Simulation summary

r2SCAN run on SrZrSe3 (space group Pnma) finished: longest Sr–X distance (X = first-shell neighbor) = 3.460 Å
r2SCAN run on Ba2CoAu (space group R3m) finished: electronic density of states near the Fermi level (within about 0.2 eV) = 1.412 states/eV per atom, spin polarization around the Fermi energy = -45.31 %, largest atomic spin magnetic moment = 1.852 Bohr magnetons
LAK run on trigonal CoPt (space group P3̄m1, no. 164), +0.5% biaxial strain in the (0001) plane finished: average volume per atom = 14.3 A^3/atom; vs experiment: unstrained CoPt (P4/mmm): volume 13.34 Å³/atom (diffraction)
rMS-RPBEl run on cubic Ti₃Pt (space group Pm3̄m, no. 221) finished: electronic density of states near the Fermi level (within about 0.2 eV) = 1.447 states/eV per atom, avg. Fermi velocity v_F = 2.158 10⁵ m/s
PBEsol+SOC run on hexagonal PrNi₅ (space group P6/mmm, no. 191), +0.8% biaxial strain in the (0001) plane (remark: doubtful: the cells may differ in a second way, such as a distortion that only some of them made, so their differences needn't come from the stated change) finished: electronic density of states near the Fermi level (within about 0.2 eV) = 2.105 states/eV per atom
WC run on tetragonal Ru₂PtAl₃ (space group P4/mmm, no. 123), at 10 GPa finished: calculated band-gap energy = 0.00 eV
r2SCAN+D3(BJ) run on C6H14O5 (space group C2), at 6 GPa finished: average volume per atom = 6.3 A^3/atom; vs experiment: C6H14O5 (C2) at ambient pressure: volume 7.92 Å³/atom (296 K, diffraction)
PET-MAD-S 1.6 (machine-learned potential) run on trigonal Sn₃P₂Se₆ (space group P3̄, no. 147) finished: minimum optical phonon frequency ω_min at the Γ point (imaginary modes negative) = 44.08 cm^-1
PBEsol run on orthorhombic PtCuF₄ (space group Immm, no. 71) finished: average volume per atom = 13.0 A^3/atom
vdW-DF2 run on hexagonal TiPd₇ (space group P6̄m2, no. 187) finished: electronic density of states near the Fermi level (within about 0.2 eV) = 0.945 states/eV per atom
r2SCAN run on tetragonal Pt₄Ag₃Sn (space group I4/mmm, no. 139) finished: average volume per atom = 16.5 A^3/atom
PBEsol run on orthorhombic LiMgIr₄Sn₄ (space group Pmm2, no. 25), -0.75% biaxial strain in the (001) plane finished: electronic density of states near the Fermi level (within about 0.2 eV) = 0.412 states/eV per atom, average in-plane normal stress (+ tensile, − compressive) = -1.209 GPa
r2SCAN+D3(BJ) run on trigonal Sn₃Zr₂SSe₉ (space group P3m1, no. 156) finished: density ρ = 5.538 g/cm³, mean nearest-neighbour distance = 2.686 Å, unit-cell edge length a = 3.793 Å, lattice parameter c = 30.83 Å, mean Sn-site bond distance (CN = 6) = 2.687 Å
LDA run on AlB₃N₂P₂, two-dimensional crystal finished: calculated direct band gap = 2.309 eV
r2SCAN run on Sr2Bi2O2Se3 (space group C2/m), at 6 GPa finished: average volume per atom = 22.3 A^3/atom; vs experiment: Sr2Bi2O2Se3 (P21/c) at ambient pressure: volume 24.33 Å³/atom (295 K, diffraction)
HSE06 run on cubic CePt₄In (space group F4̄3m, no. 216), +2% biaxial strain in the (001) plane, other dimensions held finished: calculated band-gap energy = 0.00 eV; vs experiment: unstrained CePt4In (cubic, F-43m): band gap 0 eV (a metal, no gap)
rMS-RPBEl run on monoclinic Ba₃Sr₂PbO₆ (space group C2, no. 5) (remark: doubtful: it includes the strain energy of another functional's geometry) finished: heat of formation = -2.21 eV per atom
HSE06+D3(BJ) run on triclinic C₃H₃N₇S₃ (space group P1̄, no. 2) finished: calculated band-gap energy = 1.70 eV
r2SCAN+rVV10 run on trigonal InGeS₃ (space group P3̄1m, no. 162) finished: heat of formation = -0.62 eV per atom
PBEsol run on monoclinic Li₂HgSiSe₃Te (space group Cm, no. 8) finished: heat of formation = -0.63 eV per atom
SevenNet-0 (machine-learned potential) run on orthorhombic Zn₅CuSiO₈ (space group Immm, no. 71) finished: minimum optical phonon frequency ω_min at the Γ point (imaginary modes negative) = 27.03 cm^-1
r2SCAN run on monoclinic YSc₂AlN₄ (space group C2/m, no. 12), +2% biaxial strain in the (010) plane finished: harmonic mean of the directional hole effective masses = 0.417 mₑ, strain-induced change in total energy = 11.89 meV/atom, average in-plane normal stress (+ tensile, − compressive) = 8.255 GPa
r2SCAN run on tetragonal Ba₂TlNbO₆ (space group I4/m, no. 87) finished: electron effective mass = 0.33 mₑ
HSE06 run on tetragonal Ca₂Cu₂ZnO₂S₂ (space group I4/mmm, no. 139) finished: average volume per atom = 14.8 A^3/atom
HSE06 run on IrCo2PtAl4 (space group R-3m) finished: average volume per atom = 13.1 A^3/atom
HSE06 run on orthorhombic PdAg₂O (space group Cmcm, no. 63) finished: electronic density of states near the Fermi level (within about 0.2 eV) = 0.152 states/eV per atom
LDA run on 1T-PdSe₂ (space group P3̄m1, no. 164), -1% uniaxial strain along [1-100] finished: average volume per atom = 18.7 A^3/atom; vs experiment: unstrained PdSe2 (Pbca): volume 21.20 Å³/atom (diffraction)
WC run on orthorhombic TiSSe (space group I2₁2₁2₁, no. 24), +2% uniaxial strain along [010], other dimensions held finished: harmonic mean of the directional hole effective masses = 0.797 mₑ
HSE06 run on cubic ordered Mg₀.₂₅Zn₀.₇₅Po (space group P4̄3m, no. 215) finished: electron effective mass = 0.04 mₑ
rMS-RPBEl run on RhSnTe (space group P21/c), at 0.5 GPa finished: calculated band-gap energy = 0.21 eV
r2SCAN run on monoclinic Pd₂Cu₂Sn (space group C2/m, no. 12), +3% biaxial strain in the (001) plane finished: average volume per atom = 15.0 A^3/atom
r2SCAN+D3(BJ) run on CO2 (space group P42/mnm) (remark: doubtful) finished: harmonic mean of the directional hole effective masses = 3.454 mₑ